1. Ni16CdGe15 (space group Pm): r2SCAN meta-GGA V/N 13 Å³/atom
2. BeGa2SnAs4 (space group Pmn21): r2SCAN meta-GGA V/N 22 Å³/atom
3. Sr12GeAs3N4 (space group Im-3): r2SCAN meta-GGA V/N 27 Å³/atom
4. BaZn2B3As2N3 (space group P321): r2SCAN meta-GGA V/N 18 Å³/atom
5. orthorhombic Ca1 Lu1 O4 Y1 (space group Pnma, orthorhombic): r2SCAN meta-GGA V/N 13 Å³/atom
6. Rb2Sn2O3 (space group I213): r2SCAN meta-GGA V/N 23 Å³/atom [measured: Rb2Sn2O3 (R-3m): volume = 23.07 Å³/atom (diffraction)]
7. CaLa4O2N3 (space group R-3m): r²SCAN+rVV10 V/N 17 Å³/atom
8. hexagonal B70 Mg34 Th1 (space group P6/m, hexagonal): GGA-PBEsol V/N 10 Å³/atom